Computed values

- ordered PbS₀.₅Se₀.₅ in R3̄m: PBEsol B_0 57 GPa
- CuCl in P4₂/ncm: optB86b-vdW (remark: doubtful: it includes the strain energy of another functional's geometry) energy difference ΔE with respect to the I41/amd phase -6.41 meV per atom
- Ti₄Cu₅Ni in P4/mmm, in the Ti₄Co₅Ni lattice: PBE near-E_F spin polarization 5.61 %
- Ti₂Sn₃O₁₀ in Cmmm, applied [001]–[010] shear of +3%: rigid-ion Morse (force field) strain-induced change in total energy 3.607 meV per atom, shear stress component 3.398 GPa
- Zr3SiO8 in Amm2: PBE formation energy -3.02 eV per atom
- WTiO₄ in P4̄2₁m: PBEsol lattice parameter along the a axis 4.763 Å, c-axis lattice parameter 5.727 Å, density ρ 7.560 g/cm3, ⟨d_NN⟩ 1.962 Å, shortest O–neighbor distance in the first coordination shell 1.960 Å, longest O bond length in the first coordination shell 2.086 Å
- ordered Ge₀.₁₂₅Si₀.₈₇₅C in R3m: PET-OMat-S (machine-learned potential) single-crystal elastic constant C44 153.5 GPa
- FeCoNi in I4mm, -2% biaxial strain parallel to (100): r²SCAN net magnetization 1.77 Bohr magnetons per atom; vs measured: unstrained Fe0.333Co0.333Ni0.333 (alloy, Fm-3m): saturation moment per atom 1.702 μB (5 K, SQUID magnetometry)